{"formula": "Zn2SiGeP2Sb2", "sg": "No. 1", "case": "2 + 2 superlattice", "xc": "HSE06", "theoretical band gap E_g [eV]": 1.4}
{"formula": "SrCaNi2Sn2Ge4", "sg": "No. 38", "case": "1 + 1 superlattice", "xc": "PET-OMat-S (machine-learned potential)", "formation energy per atom [eV/atom]": -0.4}
{"formula": "YPtSiGe", "sg": "No. 12", "case": "2 + 2 superlattice", "xc": "OFR2", "N(E) within ~0.4 eV of E_F [states/eV per atom]": 0.317}
{"formula": "RbCsKCu3P2", "sg": "No. 160", "case": "1 + 1 superlattice", "xc": "WC", "remark": "doubtful: it includes the strain energy of another functional's geometry", "formation energy per atom [eV/atom]": -0.3}
{"formula": "PtAuNiGa", "sg": "No. 129", "case": "1 + 1 superlattice", "xc": "LDA", "N(E) within ~0.4 eV of E_F [states/eV per atom]": 0.644}
{"formula": "6R-TaS2", "sg": "R3m", "xc": "LDA", "cell volume per atom [A^3/atom]": 18, "experimental value": "TaS2 (Fmm2): volume 35.06 Å³/atom (diffraction)"}
{"formula": "MgZnC", "sg": "No. 123", "case": "2 + 2 superlattice", "xc": "PBEsol", "remark": "doubtful", "ε(0)": 39}
{"formula": "Ti2TaMoCu2", "sg": "P4mm", "case": "1 + 1 superlattice", "xc": "HSE06", "cell volume per atom [A^3/atom]": 15}
{"formula": "Ti6ZnSn", "sg": "No. 123", "case": "1 + 1 superlattice", "xc": "PBEsol", "cell volume per atom [A^3/atom]": 16}
{"formula": "NbVTe4", "sg": "No. 164", "case": "2 + 2 superlattice", "xc": "rev-vdW-DF2", "cell volume per atom [A^3/atom]": 26}
{"formula": "CsRbAgCuTe2", "sg": "P-6m2", "case": "2 + 2 superlattice", "xc": "r²SCAN", "formation energy per atom [eV/atom]": -0.7}
{"formula": "MgTaPt2", "sg": "P4/mmm", "xc": "HSE06", "theoretical band gap E_g [eV]": 0.0}
{"formula": "Sc2TaNbN4", "sg": "No. 156", "case": "3 + 3 superlattice", "xc": "PET-MAD-S 1.6 (machine-learned potential)", "modulus of rigidity (Hill average) [GPa]": 185.7, "E_VRH [GPa]": 448.0, "ν (Hill average)": 0.206, "longitudinal wave velocity of the polycrystalline aggregate [km/s]": 7.938, "shear sound speed (polycrystalline) [km/s]": 4.827, "elastic Debye temperature θ_D [K]": 715.3}
{"formula": "Au", "sg": "No. 229", "xc": "r2SCAN-L", "N(E) within ~0.4 eV of E_F [states/eV per atom]": 0.282}
{"formula": "SnPbTe2", "sg": "No. 164", "case": "1 + 1 superlattice", "xc": "PET-MAD-S 1.6 (machine-learned potential)", "cell volume per atom [A^3/atom]": 34}
{"formula": "KNaCu2Se2", "sg": "No. 164", "xc": "PBEsol", "formation energy per atom [eV/atom]": -0.6}